{"compound": "C11b WSi2", "method": "PET-OMATPES (a learned potential that was trained on r2SCAN), at its own relaxed structure and not DFT's", "ΔH_f [eV per atom]": -0.30, "experiment": "formation enthalpy -22.2 kcal/mol (298 K, listed as formation energy)"}
{"compound": "Ru3Sn7", "space_group": "Im-3m", "method": "SCAN", "ΔH_f [eV per atom]": -0.20}
{"compound": "orthorhombic NiSO4", "space_group": "#63", "method": "r²SCAN", "ΔH_f [eV per atom]": -1.41, "experiment": "formation enthalpy -873.2 kJ/mol (orthorhombic, 298 K)"}
{"compound": "C15 Co2Hf", "space_group": "#227", "method": "rev-vdW-DF2", "ΔH_f [eV per atom]": -0.39, "experiment": "formation enthalpy -118 kJ/mol (by direct synthesis calorimetry)"}
{"compound": "B2 GaRh", "space_group": "#221", "method": "PBE+D3", "ΔH_f [eV per atom]": -0.72, "experiment": "formation enthalpy -146.4 kJ/mol (powder, high-temperature direct synthesis calorimetry)"}
{"compound": "orthorhombic ZnGd2BaO5", "space_group": "#62", "method": "LDA", "ΔH_f [eV per atom]": -3.18}
{"compound": "B2 GaRu", "space_group": "#221", "method": "HSE", "ΔH_f [eV per atom]": -0.41, "experiment": "formation enthalpy -70.8 kJ/mol (give or take 0.024, by direct synthesis calorimetry)"}
{"compound": "B6O", "space_group": "R-3m", "method": "MS2", "ΔH_f [eV per atom]": -0.73}
{"compound": "trigonal TaGa3Sr3Si2O14", "space_group": "#150", "method": "r2SCAN+rVV10, corrected for spin-orbit coupling", "ΔH_f [eV per atom]": -2.97}
{"compound": "monoclinic Na2Zn3Se4O12", "space_group": "#15", "method": "r²SCAN", "ΔH_f [eV per atom]": -1.31}
{"compound": "tetragonal Au2Tm", "space_group": "#139", "method": "LAK", "ΔH_f [eV per atom]": -0.87}
{"compound": "triclinic NbI5", "space_group": "#2", "method": "BEEF-vdW", "ΔH_f [eV per atom]": -0.44, "experiment": "NbI5 (phase not stated): formation enthalpy -268.6 kJ/mol (298 K)"}
{"compound": "alpha-Fe2O3", "space_group": "#167", "method": "rev-vdW-DF2", "ΔH_f [eV per atom]": -1.43, "experiment": "formation enthalpy -824.2 kJ/mol (α, 298 K)"}
{"compound": "tetragonal K2CeP2O8", "space_group": "#141", "method": "MS2", "ΔH_f [eV per atom]": -2.64}
{"compound": "layered perovskite RuSr2O4", "method": "r²SCAN", "ΔH_f [eV per atom]": -2.35}
{"compound": "Ni3Si", "space_group": "Pm-3m", "method": "OFR2", "ΔH_f [eV per atom]": -0.45, "experiment": "formation enthalpy -35.5 kcal/mol (β', cubic)"}
{"compound": "C14 Cr2Ti", "space_group": "#194", "method": "vdW-DF3-opt2", "ΔH_f [eV per atom]": -0.09}
{"compound": "Cs2CdGe3S8", "space_group": "P212121", "method": "r2SCAN+rVV10", "ΔH_f [eV per atom]": -0.84}
{"compound": "Li2Pd3B", "space_group": "P4332", "method": "BEEF-vdW", "ΔH_f [eV per atom]": -0.43}
{"compound": "BaCuB2O5", "space_group": "C2", "method": "r2SCAN+rVV10", "ΔH_f [eV per atom]": -2.44}
{"compound": "Ba8Sn4S15", "space_group": "Pca21", "method": "r2SCAN+D4", "ΔH_f [eV per atom]": -1.74}
{"compound": "Co2Si", "space_group": "Pnma", "method": "BEEF-vdW", "ΔH_f [eV per atom]": -0.39, "experiment": "formation enthalpy -27.6 kcal/mol (Co2Si type, orthorhombic)"}
{"compound": "monoclinic WK2O4", "space_group": "#12", "method": "HSEsol", "ΔH_f [eV per atom]": -2.22, "experiment": "formation enthalpy -1581 kJ/mol"}
{"compound": "Ni3P", "space_group": "I-4", "method": "r2SCAN+D4", "ΔH_f [eV per atom]": -0.46, "experiment": "formation enthalpy -200.2 kJ/mol (298 K, relative to white phosphorus)"}
{"compound": "triclinic Mo10Ag6O33", "space_group": "#2", "method": "HSEsol", "remark": "it relaxed far from the starting structure", "ΔH_f [eV per atom]": -1.59}
{"compound": "cubic HoN", "space_group": "#225", "method": "SCAN", "ΔH_f [eV per atom]": -2.01, "experiment": "formation enthalpy -356 kJ/mol (rock salt)"}
{"compound": "NaCl-type SnTe", "method": "GGA-PBEsol", "ΔH_f [eV per atom]": -0.28, "experiment": "formation enthalpy -61.1 kJ/mol (cubic)"}
{"compound": "orthorhombic HgTlCl3", "space_group": "#62", "method": "r2SCANh", "ΔH_f [eV per atom]": -0.99}
{"compound": "P-phase NbNaO3", "method": "HSE", "ΔH_f [eV per atom]": -2.58, "experiment": "formation enthalpy -1315.9 kJ/mol, or -2.7277 eV/atom (298 K)"}
{"compound": "γ-Ge3N4", "space_group": "#227", "method": "optB88-vdW", "ΔH_f [eV per atom]": -0.04, "experiment": "Ge3N4 (phase not stated): formation enthalpy -61.9 kJ/mol (298 K)"}
{"compound": "shandite Sn2Co3S2", "method": "MS2", "ΔH_f [eV per atom]": -0.34}
{"compound": "atokite (SnPd3)", "method": "r²SCAN", "ΔH_f [eV per atom]": -0.49}